Calculated properties

When Al3Si (space group Pm-3m) is calculated with PBEsol, the formation energy is 0.1 eV/atom.
We ran TM on tetragonal BiHf<sub>2</sub>SbSc<sub>2</sub> (space group I4mm) and found that its volume is 23 Å³/atom.
We ran HSE06 on Pt2NiAl3 (space group R3m) and found that its lowest optical phonon at the zone centre (negative if imaginary) is 73.66 cm⁻¹.
We ran PET-OMAD-S+D3(BJ) (machine-learned potential) on triclinic AsF<sub>6</sub>O<sub>2</sub>P (space group P-1) (at 4 GPa) and found that its volume is 11 Å³/atom.
We ran WC on trigonal N<sub>3</sub>YZr<sub>2</sub> (space group P-3m1) and found that its computed band gap is 0.0 eV.
When tetragonal CoNi<sub>2</sub>Pt<sub>5</sub> (space group I4/mmm) is calculated with N12, the formation energy is -0.1 eV/atom.
We ran HSE12+SOC on B1 InN and found that its volume is 12 Å³/atom. Experimentally, InN (P63mc) has a volume of 15.39 Å³/atom (diffraction).
When tetragonal Al<sub>2</sub>NaRbSi<sub>2</sub> (space group P4mm) is calculated with PET-OMat-S (machine-learned potential), the lowest optical phonon at the zone centre (negative if imaginary) is 66.28 cm⁻¹.
When monoclinic Ge<sub>2</sub>PbTe<sub>3</sub> (space group Cm) (-2% biaxial strain in the (001) plane) is calculated with PBEsol (remark: without LO-TO splitting), the highest zone-center phonon is 144 cm-1.
We ran HSE12s on CaMg3Se4 (space group Cm) (-2.4% uniaxial strain along [010]) and found that its computed smallest direct gap is 3.597 eV.
When orthorhombic AsBiO<sub>4</sub>Y<sub>4</sub> (space group Cmmm) is calculated with MACE-MPA-0 (machine-learned potential) (remark: doubtful: the cell and its end members may not have kept one structure), the energy of mixing from Y2BiO2 and Y2AsO2 in the I4/mmm structure is 16.57 meV/atom.
We ran RPA@r2SCAN on orthorhombic NiW (space group Pmma) (remark: doubtful: it includes the strain energy of another functional's geometry) and found that its formation energy is 0.1 eV/atom.
When tetragonal AsCl<sub>4</sub>FFr<sub>2</sub>O (space group I4mm) (-1.6% uniaxial strain along [001]) is calculated with HSEsol, the computed band gap is 3.4 eV.
When orthorhombic Ba2Zn4Al2SiGe (space group Amm2, no. 38) is calculated with PBEsol, the volume is 21 Å³/atom.
When tetragonal C<sub>2</sub>Y (space group I4/mmm) is calculated with PBEsol, the lattice constant a is 3.624 Å, the lattice constant c is 6.150 Å, the density is 4.644 g/cm³ and the mean distance to the nearest neighbour is 1.675 Å. As measured, C2Y (I4/mmm) has a = 3.664, c = 6.169 Å (diffraction) and a density of 4.528 g/cm³ (CaC2 type).
We ran LDA on tetragonal AlSiY (space group P4/nmm) and found that its density of states within about 0.2 eV of the Fermi level is 0.493 states/eV per atom.
We ran rev-vdW-DF2 on trigonal BiBrS (space group P3m1) and found that its formation energy is -0.7 eV/atom. When BiBrS (Pnma) is measured, the formation enthalpy is -168.2 kJ/mol, or -0.5811 eV/atom (powder, 298 K, decomposition pressure measurements).
When rhombohedral AlCOY (space group R-3m) is calculated with SOGGA, the volume is 13 Å³/atom.
When tetragonal ordered AlP<sub>0.25</sub>As<sub>0.75</sub> (space group P-4m2) is calculated with LDA, the shear modulus (Hill average) is 43.13 GPa, the Young's modulus (Hill average) is 109.4 GPa, the elastic constant C11 is 145.1 GPa, the elastic constant C12 is 32.06 GPa and the elastic constant C13 is 59.35 GPa.
When tetragonal PbSb<sub>4</sub>SnZn<sub>2</sub> (space group I-4) is calculated with SevenNet-l3i5 (machine-learned potential), the bulk modulus is 40 GPa.
We ran r²SCAN on CoRu3Sn8 (space group P422) and found that its formation energy is 0.0 eV/atom.
We ran TASK on Rb2MgSiO4 (space group I-42m) (remark: doubtful) and found that its hole mass (harmonic mean over directions) is 8.923 m_e.
We ran HSE06 on orthorhombic F<sub>4</sub>FeLi (space group Cmmm) and found that its volume is 11 Å³/atom.
When triclinic CdNSSe<sub>2</sub> (space group P-1) is calculated with rVV10, the formation energy is 0.2 eV/atom.